Calculated properties

* HfNiGe (F-43m): GGA-PBEsol bulk modulus B0 160 GPa
* CdZn3O4 (P-43m): GGA-PBEsol bulk modulus B0 135 GPa
* CsCl-type RuSi (Pm3̄m): GGA-PBEsol bulk modulus B0 280 GPa
* InAlP2 (P-4m2): GGA-PBEsol bulk modulus B0 76 GPa
* SrAlGeH (P3m1): GGA-PBEsol bulk modulus B0 52 GPa
* TaRhCo₂ (P4/mmm): PET-OMAD-S (machine-learned potential) bulk modulus B0 244 GPa
* SnPb₃Te₄ (Pm3̄m): GGA-PBE bulk modulus B0 40 GPa
* CuAl₃ (R3̄m): PET-OMAD-S (machine-learned potential) bulk modulus B0 85 GPa
* LiYS₂ (R3̄m): WC bulk modulus B0 53 GPa
* ScInN₂ (P3m1), -3% biaxial strain in the (0001) plane: GGA-PBEsol bulk modulus B0 161 GPa
* cubic AlAs, +3% uniaxial strain along [001]: GGA-PBEsol bulk modulus B0 69 GPa; vs measured: unstrained AlAs (zincblende, F-43m): bulk modulus = 77 GPa
* half-Heusler YPdBi (F4̄3m): PET-OMAD-S (machine-learned potential) bulk modulus B0 82 GPa
* TiGeO4 (Cmmm): GGA-PBEsol bulk modulus B0 227 GPa
* PbAg₂S₂ (P3̄m1): PET-OMat-S (machine-learned potential) bulk modulus B0 54 GPa
* Zn₂STe (P3m1), +1% biaxial strain in the (0001) plane: GGA-PBEsol bulk modulus B0 57 GPa
* calcite-type AlBO₃: GGA-PBEsol bulk modulus B0 217 GPa; vs measured: bulk modulus = 207.2 GPa (synchrotron powder XRD in a diamond anvil cell at room temperature)
* VZrTiN₃ (I4mm): SevenNet-0 (machine-learned potential) bulk modulus B0 252 GPa
* Hf3AlB8 (P6/mmm): GGA-PBEsol bulk modulus B0 249 GPa
* face-centered cubic Sr: GGA-PBEsol bulk modulus B0 13 GPa; vs measured: bulk modulus = 11.7 GPa
* HfNbB₂ (R3̄m): r²SCAN bulk modulus B0 206 GPa
* Mg3BPb (Pm-3m): GGA-PBEsol bulk modulus B0 54 GPa
* Mg₄Ag₄SbAs₃ (P4̄3m): PET-OMAD-S (machine-learned potential) bulk modulus B0 69 GPa
* cubic BP, +2.4% uniaxial strain along [001]: GGA-PBEsol bulk modulus B0 160 GPa; vs measured: unstrained BP (diamond-like, F-43m): bulk modulus = 174 GPa
* AlB2-type NbB₂ (P6/mmm): GGA-PBEsol bulk modulus B0 303 GPa